First-principles data

At the PBE level, the (110) zinc-blende cadmium(II) sulfide surface in F-43m (4.2 Å film) shows a ⟨dNN⟩ of 2.473 Å, a film thickness (nucleus to nucleus) of 2.427 Å and a minimum nearest-neighbour distance of 2.473 Å. According to MACE-MPA-0 (machine-learned potential), the (100) CoHfNiSi2 surface in I-4m2 (3.7 Å film) has a surface formation energy of 2.16 J/m2. At the r²SCAN level, the (010) Br3CuRb surface in Pbcn (12.2 Å film) (remark: not the ground state) shows a largest local magnetic moment (spin contribution) of 0.503 Bohr magnetons. At the r²SCAN level, the (100) surface of CrNbO4 in I-4m2 (7.7 Å film) shows a largest local magnetic moment (spin contribution) of 2.860 Bohr magnetons. According to PBE0@PBE, a 2D form of MoSTe (remark: doubtful) has an ionization potential (IP) of 6.41 eV. Experimentally, In0.5Al0.5P (zincblende random alloy, F-43m) has a smallest direct gap of 2.6 eV (film, low-temperature optical absorption). At the GLLB-SC level, AlInP2 in P-4m2 shows a computed band gap of 2.67 eV. At the PBE+D3 level, a neutral Al vacancy (V_Al) (site 3 of 3) in Al3Ga2InP6 in Cm (36-atom cell) shows a M_tot per cell of 1 Bohr magnetons and a largest local magnetic moment (spin contribution) of 0.323 Bohr magnetons. At the vdW-DF-cx level, In substituting for Sn (In_Sn) in S8Sn3Ti in R-3m (1 in 6) shows a computed widest band gap in the vicinity of the Fermi level of 0.558 eV and a computed energy separation between the highest filled and lowest empty states of 0.000 eV. At the PW91 level, the (11-20) CNNb2 surface in P3m1 (9.8 Å film) shows a vacuum work function of 3.85 eV. At the SCAN level, a 2D form of ClGaTe in Pnnm (2 layers) shows a hole conductivity effective mass (directional harmonic mean) of 0.315 m₀. At the r²SCAN level, the (010) surface of TiTaW2 in Cmm2 (9.0 Å film) (remark: doubtful: it includes the strain energy of another functional's geometry) shows a surface formation energy of 2.79 J/m2. According to LDA, the (10-10) MgSe2Zn surface in P6_3mc (10.8 Å film) has a computed band gap of 1.61 eV. According to r²SCAN, the (010) Al2GaP3 surface in Imm2 (11.7 Å film) has an electron affinity (EA) of 4.21 eV. According to PBE, a (100)-oriented film of PdPtS2 (about 9 Å thick ({101} on the underlying tetragonal axes), with O for the outermost S) has an ionization potential (IP) of 5.32 eV. According to LDA, As3Ca in C2/m (remark: doubtful: it includes the strain energy of another functional's geometry) has a formation energy per atom of -0.57 eV/atom. According to r²SCAN, N substituting for C (site 4 of 4) in Si5C4Ge in Cm (12.5% N) has a lattice constant a of 10.72 Å, a unit-cell parameter b of 3.165 Å, a lattice parameter c of 7.987 Å, an average distance from the impurity site to the 4 nearest atoms of 1.937 Å and a relative change in volume per atom of -0.903 %.